Simulation summary

Formula & Space group & System & Theory & Remark & Result & experiment \\
\hline
monoclinic ScO2 & #12 & - & hybrid DFT (HSE06) & - & shortest O–X distance (X in the first shell) 1.424 angstrom; d_max from O to its first coordination shell 2.124 angstrom & - \\
monoclinic Sr2CdO2I2 & #12 & - & rVV10 & - & ΔE_f -2.16 eV/atom & - \\
Mn4PdAl5 & P4/mmm & - & PET-OMat-S (machine-learned potential) & - & atomic volume 13.5 Å³/atom & - \\
tetragonal Y2PdZn & #123 & - & DFT (r2SCAN) & - & ΔE_f -0.66 eV/atom & - \\
trigonal In2AlN2P & #156 & - & DFT (r2SCAN) & - & a 3.613 angstrom; lattice constant c 17.87 angstrom; ρ 5.186 g cm⁻³; average nearest-neighbour interatomic distance 2.101 angstrom & - \\
rhombohedral SbGaSeTe2 & #160 & - & rev-vdW-DF2 & - & D(E) averaged from about 0.2 eV below to about 0.2 eV above E_F 0.186 states/eV per atom & - \\
rhombohedral Fr4MgP2 & #166 & - & hybrid DFT (HSE06) & - & ΔE_f -0.28 eV/atom & - \\
hexagonal ZrRuSi & #189 & +3.6% shear strain between [1-100] and [0001] & DFT-PBEsol & - & R at 589 nm 55.95 %; n at 589 nm 4.176; 589 nm extinction coefficient 3.336; n at 193 nm 1.965; 193 nm extinction coefficient 1.852 & - \\
rhombohedral HfTi2W2N5 & #160 & - & DFT (r2SCAN) & - & ρ 11.67 g cm⁻³; average nearest-neighbour interatomic distance 2.146 angstrom; a 3.042 angstrom; lattice constant c 37.92 angstrom; average nearest-neighbor distance at the 6-coordinate W site 2.180 angstrom & - \\
Bi2O2Se & I4/mmm & -2.4% uniaxial strain along [100] & hybrid DFT (HSE06) & - & atomic volume 18.2 Å³/atom & unstrained Bi2O2Se (I4/mmm): volume 18.49 Å³/atom (diffraction) \\
cubic Mg2Sc6O & #225 & - & BEEF-vdW & - & bulk modulus B_0 62 GPa & - \\
AlB2-type HfB2 & #191 & - & MGGAC & - & D(E) averaged from about 0.2 eV below to about 0.2 eV above E_F 0.090 states/eV per atom & - \\
tetragonal ZrTa7 & #123 & - & EAM (force field) & - & bulk modulus B_0 184 GPa & - \\
hexagonal UPdGa & #189 & - & DFT (r2SCAN) & doubtful: it includes the strain energy of another functional's geometry & ΔE_f -0.52 eV/atom & - \\
MgAl2SnO6 & P-3m1 & - & MACE-MPA-0+D3(BJ) (machine-learned potential) & - & polycrystalline shear modulus in the Voigt-Reuss-Hill approximation 66.31 GPa; E_Hill 167.6 GPa; stiffness matrix element C11 294.9 GPa; stiffness matrix element C12 115.4 GPa; stiffness matrix element C13 64.44 GPa; stiffness matrix element C33 118.0 GPa & - \\
monoclinic In2B4PSb5 & #8 & - & DFT (r2SCAN) & - & average nearest-neighbor distance at the 4-coordinate B site 2.327 angstrom & - \\
rhombohedral Hf4N3 & #166 & - & LAK & - & computed bandgap energy 0.00 eV & - \\
tetragonal ZrPt2Cu & #139 & - & SevenNet-0 (machine-learned potential) & without LO-TO splitting & highest-frequency Γ mode without LO–TO splitting 170 cm⁻¹ & - \\
rhombohedral ScCuOSe & #166 & - & DFT (r2SCAN) & - & ρ 5.670 g cm⁻³; average nearest-neighbour interatomic distance 2.257 angstrom; a 3.716 angstrom; lattice constant c 29.89 angstrom; average nearest-neighbor distance at the 4-coordinate Se site 2.454 angstrom & - \\
orthorhombic CdHg3STe3 & #38 & +1% biaxial strain in the (001) plane & DFT (r2SCAN) & - & energy difference ΔE with respect to the unstrained lattice 0.707 meV/atom; mean in-plane normal stress in the tension-positive convention 0.342 GPa & - \\
NbRh2Fe & P4/mmm & - & DFT-PBEsol & - & ΔE_f -0.20 eV/atom & - \\
W4NiRhAl6 & P-3m1 & - & DFT (r2SCAN) & - & ΔE_f -0.35 eV/atom & - \\
Pb2VMo2Se10 & P-3m1 & on the lattice of Sn2VMo2Se10 & rVV10 & - & D(E) averaged from about 0.4 eV below to about 0.4 eV above E_F 0.813 states/eV per atom; spin polarisation in the vicinity of the Fermi level 17.89 %; highest spin magnetic moment among all atomic sites 1.358 μ_B & - \\
monoclinic Cr2Fe3Co2 & #8 & - & MACE-MPA-0 (machine-learned potential) & doubtful: it relaxed to a cell whose proportions differ from the given one's by over 8% & ΔE_f 0.09 eV/atom & - \\
monoclinic Cd4HgO5 & #12 & +2.4% biaxial strain in the (001) plane & DFT-PBEsol & doubtful: the average over energy may be far from the value at the Fermi level itself, and can even change the other way & D(E) averaged from about 0.2 eV below to about 0.2 eV above E_F 0.229 states/eV per atom & - \\
rhombohedral Nb2Fe3Co & #166 & - & MACE-MPA-0 (machine-learned potential) & without LO-TO splitting & highest-frequency Γ mode without LO–TO splitting 303 cm⁻¹ & - \\
tetragonal PbSnSe3 & #127 & - & vdW-DF3-opt2 & - & computed bandgap energy 0.00 eV & - \\
trigonal PtZr3Se6Te2 & #156 & at 4.5 GPa & r²SCAN+rVV10 & - & atomic volume 23.4 Å³/atom & - \\
perovskite KNiF3 & Pm-3m & +1.5% biaxial strain in the (001) plane, other dimensions held & DFT (r2SCAN) & doubtful & harmonic mean of the directional hole effective masses 8.772 m₀ & - \\
orthorhombic Cu2CdSiTe4 & #40 & +4.5% shear strain between [100] and [010] & LAK & - & computed E_g (direct) 0.768 eV & - \\
monoclinic InGaSbAs & #6 & - & DFT (r2SCAN) & - & ρ 5.511 g cm⁻³; average nearest-neighbour interatomic distance 2.577 angstrom; a 7.515 angstrom; b lattice parameter 4.327 angstrom; lattice constant c 10.60 angstrom; lattice parameter β (conventional cell) 90.44 ° & - \\
orthorhombic WMoC & #29 & +1.6% uniaxial strain along [001] & MACE-MPA-0 (machine-learned potential) & - & atomic volume 12.6 Å³/atom & - \\